Computed values

Within GFN1-xTB (tight binding), gamma-Si3N4 (Fd-3m) (+1.6% uniaxial strain along [110]) is found to have a directionally averaged hole effective mass (harmonic mean) of 0.917 m_0, a strain energy per atom of 3.217 meV atom⁻¹ and a uniaxial stress (tension positive) of 7.075 GPa.

rhombohedral nickel carbonate (R3̄c, #167) (+2% uniaxial strain parallel to [11̄00]) was studied in PBEsol (remark: not the ground state), where its directionally averaged hole effective mass (harmonic mean) equals 1.853 m_0, its largest atomic spin magnetic moment equals 1.593 μ_B, its strain energy per atom equals 2.406 meV atom⁻¹ and its uniaxial stress (tension positive) equals 4.634 GPa. Measurements on NiCO3 (R-3c) find an ordered moment of 1.9 μB (for Ni, at 4.5 K, by neutron diffraction, on a powder).

triclinic C₂₀H₁₆ (P1̄, #2) (at a pressure of 1.5 GPa) was studied in LDA (remark: doubtful), where its directionally averaged hole effective mass (harmonic mean) equals 2.719 m_0.

C20F14N4 (P-1) (at 3 GPa) was studied in rVV10 (remark: doubtful), where its directionally averaged hole effective mass (harmonic mean) equals 5.893 m_0.

alpha-magnesium sesquicarbide (-1% equibiaxial strain in (001)) was studied in r2SCAN (remark: doubtful), where its directionally averaged hole effective mass (harmonic mean) equals 1.266 m_0.

triclinic C₅H₁₀N₁₀S₂ (P1̄, #2) was studied in HSE06+D3(BJ) (remark: doubtful), where its directionally averaged hole effective mass (harmonic mean) equals 8.260 m_0.

triclinic K₂Sb₂SSe₃ (P1, #1) was studied in PBEsol, where its directionally averaged hole effective mass (harmonic mean) equals 1.035 m_0.

rhombohedral InB₃Al₄N₈ (R3m, #160) was studied in r2SCAN, where its directionally averaged hole effective mass (harmonic mean) equals 0.745 m_0.

Within r²SCAN+D3(BJ), rhombohedral SiCl₃ (R3̄, #148) (applied [11̄00]–[112̄0] shear of +0.75%) (remark: doubtful) is found to have a directionally averaged hole effective mass (harmonic mean) of 2.318 m_0.

orthorhombic GeSc₂S₄ (Cmme, #67) was studied in LDA (remark: doubtful), where its directionally averaged hole effective mass (harmonic mean) equals 0.295 m_0.

monoclinic NbLaPb₂O₆ (C2/m, #12) was studied in vdW-DF2, where its directionally averaged hole effective mass (harmonic mean) equals 0.978 m_0.

Within BEEF-vdW, tetragonal SnCs₂F₂I₄ (I4/mmm, #139) (remark: doubtful) is found to have a directionally averaged hole effective mass (harmonic mean) of 0.966 m_0.

Within r2SCAN, trigonal BiRb₃As₆Se₁₂ (P3̄, #147) (lattice fixed to that of K₃BiAs₆Se₁₂) (remark: doubtful) is found to have a directionally averaged hole effective mass (harmonic mean) of 1.506 m_0.

monoclinic C₇H₈S (P2₁, #4) was studied in LDA, where its directionally averaged hole effective mass (harmonic mean) equals 5.459 m_0.

Within r²SCAN+D3(BJ), KrF3 (P21/c) (remark: doubtful) is found to have a directionally averaged hole effective mass (harmonic mean) of 6.356 m_0.

Within rev-vdW-DF2, hexagonal Ga₄TeSe₃ (P6₃mc, #186) (+1% uniaxial strain parallel to [11̄00]) (remark: doubtful: the gap is so narrow that the bands may be inverted) is found to have a directionally averaged hole effective mass (harmonic mean) of 0.111 m_0.

Within HSE06, trigonal GaSc₂F₉ (P3̄m1, #164) (-1.2% uniaxial strain parallel to [0001]) (remark: doubtful) is found to have a directionally averaged hole effective mass (harmonic mean) of 3.062 m_0.

Within PBEsol, cubic SiN₂ (Pa3̄, #205) (+2.4% (001) biaxial strain, out-of-plane dimension fixed) (remark: doubtful) is found to have a directionally averaged hole effective mass (harmonic mean) of 0.709 m_0.

Within LAK, pyrite-type platinum pernitride (+1.5% strain along [001], no Poisson relaxation) (remark: doubtful) is found to have a directionally averaged hole effective mass (harmonic mean) of 0.261 m_0.

Ca2BiTlS5 (Cmc21) (at 6 GPa) was studied in r2SCAN, where its directionally averaged hole effective mass (harmonic mean) equals 0.640 m_0.

Within GFN1-xTB (tight binding), orthorhombic Ti₃HfO₈ (Immm, #71) (+0.8% uniaxial strain parallel to [100]) is found to have a directionally averaged hole effective mass (harmonic mean) of 0.789 m_0, a strain energy per atom of 0.485 meV atom⁻¹ and a uniaxial stress (tension positive) of 2.016 GPa.

Within rSCAN, orthorhombic Cu₂KPSe₄ (I222, #23) is found to have a directionally averaged hole effective mass (harmonic mean) of 0.564 m_0.

hexagonal HgCaPH (P6₃mc, #186) was studied in MS-B86bl, where its directionally averaged hole effective mass (harmonic mean) equals 0.598 m_0.

h-BN-type ZnO (P63/mmc) was studied in PBEsol, where its directionally averaged hole effective mass (harmonic mean) equals 1.075 m_0. Experimentally, ZnO (wurtzite, P63mc) has a hole mass of 0.59 m_e.

Within r2SCAN, rhombohedral Be₄Mg₃S₃Te₄ (R3m, #160) is found to have a directionally averaged hole effective mass (harmonic mean) of 0.486 m_0.

Ca2BiI (P3m1) was studied in SCAN (remark: doubtful), where its directionally averaged hole effective mass (harmonic mean) equals 0.669 m_0.

monoclinic C₁₆H₁₁BrO (P2₁/c, #14) (at a pressure of 3 GPa) was studied in r²SCAN-L, where its directionally averaged hole effective mass (harmonic mean) equals 2.949 m_0.

Within r2SCAN, trigonal ScY₃La₂S₉ (P3m1, #156) is found to have a directionally averaged hole effective mass (harmonic mean) of 0.653 m_0.

Cu2TeBr6 (R-3) was studied in rev-vdW-DF2 (remark: doubtful), where its directionally averaged hole effective mass (harmonic mean) equals 2.059 m_0.

monoclinic C₈H₄P₂ (P2₁/c, #14) was studied in r²SCAN+D3(BJ) (remark: doubtful: it relaxed to a cell whose proportions differ from the given one's by over 8%), where its directionally averaged hole effective mass (harmonic mean) equals 1.571 m_0.

Within PBEsol, Pb3P2Se6 (P-3) (+1% uniaxial strain along [1-100]) is found to have a directionally averaged hole effective mass (harmonic mean) of 0.280 m_0, a strain energy per atom of 0.152 meV atom⁻¹ and a uniaxial stress (tension positive) of 0.190 GPa.

Within PBEsol, rhombohedral NbScPbBaO₆ (R3, #146) (remark: doubtful) is found to have a directionally averaged hole effective mass (harmonic mean) of 1.154 m_0.